formula	symmetry	method	cell volume per atom [Å^3/atom]	lab value
digold sulfide (Au2S)	Pn-3m	DFT (r2SCAN)	24.5	volume = 21.09 Å³/atom (diffraction)